Computed values

Within rev-vdW-DF2+U, Ag1 H2 Pr1 [P-3m1, trigonal] (under 1.5 GPa pressure) is found to have a net moment of 0.5 μB per atom. As2 Cd2 Sr1 [P-3m1, trigonal] (uniaxial strain ε = +1% along [1-100]) was studied in GGA-PBEsol, where its energy relative to the unstrained cell equals 0.589 meV/atom and its uniaxial stress, positive in tension equals 0.885 GPa. Cd3S2Te [P3m1] (-3% biaxial strain in the (0001) plane, other dimensions held) was studied in LDA, where its energy relative to the unstrained cell equals 22.25 meV/atom and its mean in-plane stress, positive in tension equals -4.470 GPa. Within GGA-PBEsol, Mo1 S4 Zr1 [Cmmm, orthorhombic] (under 2 GPa pressure) is found to have a density of states within about 0.2 eV of the Fermi level of 0.713 states/eV per atom. Within GGA-PBE, Co3 Mn3 S8 [R-3m, rhombohedral] (+1.2% (0001) biaxial strain) is found to have a volume of 16 Å³ per atom. As1 Co1 Cu1 Sb1 [P3m1, trigonal] was studied in GGA-PBEsol, where its volume equals 16 Å³ per atom. O4 Si1 Sn1 [C2/m, monoclinic] (-2% (100) biaxial strain) was studied in GGA-PBEsol (remark: doubtful), where its hole mass (harmonic mean over directions) equals 3.201 m_e. Within GGA-PBE, Co1 Ni1 Si2 [Pmc2_1, orthorhombic] (under 9 GPa pressure) is found to have a lattice constant a of 3.038 Å, a lattice constant b of 5.768 Å, a lattice constant c of 5.212 Å, a density of 6.320 g/cm³, a mean distance to the nearest neighbour of 2.252 Å and a shortest distance from Ni to its first shell of neighbours of 2.275 Å. Within AM05+U, K2ZnH2Br2 [P4/mmm] is found to have a calculated smallest direct gap of 2.852 eV. Y5Al3N8 [C2/m] was studied in PET-OMat-S (machine-learned potential), where its bulk modulus equals 108 GPa. WCrN2 [P3m1] (on the lattice of WMoN2) was studied in LDA (VWN), where its net moment equals 0.4 μB per atom. Within GGA-PBEsol, Sn3In2O6 [I4/mmm] is found to have a lowest optical phonon at the zone centre (negative if imaginary) of -160.9 cm⁻¹. Within GGA-PBE, SrPbNb2O6 [P4/mmm] (-1% uniaxial strain along [001]) is found to have a density of states within about 0.2 eV of the Fermi level of 0.322 states/eV per atom, an energy relative to the unstrained cell of 1.272 meV/atom and a uniaxial stress, positive in tension of -2.643 GPa. Within PET-OMAD-S (machine-learned potential), Al1 Mg1 O4 Sc1 [R3m, rhombohedral] (remark: without LO-TO splitting) is found to have a top optical phonon of 706 cm⁻¹. When Al1 Mg1 O4 Sc1 (alloy, R-3m) is measured, the highest zone-centre phonon is 840 cm⁻¹ (polarised Raman scattering). Within GGA-PBE, La1 Lu1 O8 Ta2 [C2, monoclinic] is found to have a mean electron mass of 1.39 electron masses. Within GGA-PBEsol, GaAs (gallium(III) arsenide) is found to have a Poisson's ratio (Hill average) of 0.242, a Vickers hardness (empirical estimate) of 6.520 GPa, a longitudinal speed of sound in a polycrystal of 4.896 km/s, a transverse speed of sound in a polycrystal of 2.857 km/s and an elastic Debye temperature of 333.2 K. In the lab, it shows a Poisson's ratio of 0.24, a microindentation hardness of 7.21 GPa, a longitudinal speed of sound of 5.24 km/s, a transverse speed of sound of 3.35 km/s (300 K) and a Debye temperature of 340 K (zincblende).